Computed values

Crystal & Space group & Case & experiment & Functional & Remark & Result \\
\hline
LiScAs2O7 & C2 & F_O (site 1 of 4), sublattice concentration 1/21 & - & r2SCAN & - & unit-cell parameter a 6.901 angstrom; unit-cell edge length b 8.562 angstrom; length of lattice vector c 4.904 angstrom; ⟨dNN⟩ (dopant site, 2-fold coordination) 1.959 angstrom; change in average atomic volume 2.139 % \\
K2HgTe2 & C2/m & (010) surface, 14.1 Å film & - & r2SCAN+D3(BJ)-ATM & - & γ_surf 0.19 J/m2 \\
RhPdBi4 & P4/mmm & - & - & PET-MAD-S 1.6 (machine-learned potential) & - & Hill-averaged shear modulus GH 15.88 GPa; polycrystalline Young's modulus (Hill) 44.58 GPa; single-crystal elastic constant C11 100.4 GPa; single-crystal elastic constant C12 80.86 GPa; single-crystal elastic constant C13 53.14 GPa; single-crystal elastic constant C33 122.2 GPa \\
GaSiTe4 & I-4 & Ge_Ga, sublattice concentration 1/8 & - & PBEsol & - & electronic density of states near the Fermi level (within about 0.4 eV) 0.522 states/eV per atom \\
MgSnZn2O4 & Cm & Au substituting for Zn (site 2 of 2), 1 in 8 & - & PBEsol & - & unit-cell parameter a 12.35 angstrom; unit-cell edge length b 3.277 angstrom; length of lattice vector c 5.622 angstrom; ⟨dNN⟩ (dopant site, 4-fold coordination) 2.350 angstrom; change in average atomic volume 5.932 % \\
ZrCl2 & Fmm2 & - & ZrCl2 (R3m): volume 21.33 Å³/atom (diffraction) & rVV10 & - & volume 22.1 Å³ per atom \\
CoNiAs & P-62m & (10-10) slab, film thickness 20.8 Å & - & r2SCAN & - & E_vac − EF 4.82 eV \\
Ru2B3 & P63/mmc & Y_Ru, 25% Y substitution & - & r2SCAN & doubtful: the k-mesh, or the interpolation on it, may be too coarse & electronic density of states near the Fermi level (within about 0.4 eV) 0.238 states/eV per atom \\
Zr2I5Br & Amm2 & - & - & PET-OMat-S (machine-learned potential) & doubtful: it includes the strain energy of another functional's geometry & ΔEf -1.19 eV atom⁻¹ \\
Pd8Ga2Ge & Immm & - & - & HSEsol & - & theoretical bandgap 0.00 eV \\
In2S3 & Imm2 & (100) surface, 11.8 Å film & - & PBEsol+D3(BJ) & - & valence band maximum below the vacuum level 6.38 eV \\
Sn3Ge5Se2Te6 & Cm & V_Se⁰ (next to 3 Ge and 3 Sn), 48-atom supercell, elemental reference states & - & rev-vdW-DF2 & doubtful: it includes the strain energy of another functional's geometry & defect formation energy 2.55 eV \\
double perovskite Ba2CaReO6 & I4/m & (100) slab, film thickness 8.8 Å & - & r2SCAN+SOC & - & E_vac − EF 2.79 eV \\
ZnSe & R3m & (11-20) surface, 6.0 Å film & ZnSe (F-43m): electron affinity 4.09 eV (300 K) & HSE06 & - & E_vac − E_CBM 3.22 eV \\
Mg2Pd & I4/mcm & (100) slab, film thickness 12.6 Å & - & HISS & doubtful: it includes the strain energy of another functional's geometry & γ_surf 1.27 J/m2 \\
MgNi3F8 & R-3m & freestanding sheet, number of layers: 2 & - & rev-vdW-DF2 & - & cleavage energy Ecl 0.24 J/m2 \\
Co3AuN & Pm-3m & - & - & r2SCAN & - & electronic density of states near the Fermi level (within about 0.4 eV) 0.599 states/eV per atom; DOS spin polarization near EF -71.87 %; largest local magnetic moment (spin contribution) 1.697 μB \\
Ge3Si2 & I41/amd & V_Ge⁰ (next to 2 Ge and 2 Si), Si-rich environment, 30 atoms per supercell & - & HSE06 & doubtful: it includes the strain energy of another functional's geometry & defect formation energy 3.44 eV \\
BaSi2 & P4332 & Sr substituting for Ba, 1 in 8 & - & SCAN & doubtful: it includes the strain energy of another functional's geometry & ΔE_sub 0.05 eV \\
Li3LaAs2 & P-3m1 & - & - & PBEsol & - & volume 18.6 Å³ per atom \\
CoNi2B & Cmcm & - & - & HSE06 & - & theoretical bandgap 0.00 eV \\
KNa2NiO2 & I4/mmm & Sn_Ni, sublattice concentration 1/5 & - & r2SCAN & doubtful: two programs disagree under PBEsol & total spin moment ms of the cell 5 μB \\
La3YBi2Sb2 & Cmmm & - & - & r2SCAN & - & electronic density of states near the Fermi level (within about 0.4 eV) 0.122 states/eV per atom; enthalpy of mixing ΔH_mix from the Cmmm end members La3YSb4 and La3YBi4 4.881 meV atom⁻¹ \\
Pb5S2SeTe2 & C2 & Br_S (site 1 of 2), sublattice concentration 1/6 & - & PBEsol & - & theoretical energy of the lowest unoccupied state relative to the highest occupied state 0.000 eV; theoretical largest eigenvalue gap in the neighborhood of the Fermi level 0.380 eV \\
Sc5Ga2Te & Fmmm & neutral Te vacancy, 32-atom cell, from the pure elements & - & HSE06 & doubtful: it includes the strain energy of another functional's geometry & defect formation energy 3.85 eV \\
Fe2Si & P-3m1 & Bi_Si, sublattice concentration 1/12 & - & r2SCAN & - & ΔE_sub 4.22 eV \\
Ga6Se5S & Cm & - & - & r2SCAN+D3(BJ) & doubtful & electron band mass 0.17 m₀ \\
CaMgGa2 & P4/mmm & - & - & HSEsol & - & electronic density of states near the Fermi level (within about 0.4 eV) 0.269 states/eV per atom \\
Ge4TeS3Se4 & P1 & - & - & PBEsol+D3(BJ) & doubtful: it includes the strain energy of another functional's geometry & enthalpy of mixing ΔH_mix from the P21/c end members GeSSe and GeTeSe 15.31 meV atom⁻¹ \\
CeS2 & P4/nmm & P substituting for S (8-fold site), 1 in 16 & - & HSE06 & doubtful: the cells may be in different spin or electronic states, so their differences needn't come from the stated change & total spin moment ms of the cell 6.994 μB \\
anti-PbCl2-type Rb2Te & - & - & - & BEEF-vdW & - & theoretical direct band gap 1.767 eV \\
BaSrMg2In6 & C222 & - & - & PET-OMat-S (machine-learned potential) & - & speed of sound (shear waves, polycrystal) 1.902 km s⁻¹; elastic-constant Debye temperature TD 203.4 K \\